Simulation summary

GGA-PBEsol predicts that V2GeC (space group P63/mmc) has a net magnetization of 0.00 μB/atom.
vdW-DF-cx predicts that Ti2AlN (space group P63/mmc) has a bulk modulus K of 164 GPa. Experiment gives it a bulk modulus of 169 GPa (powder, synchrotron X-ray diffraction in a diamond anvil cell to about 50 GPa).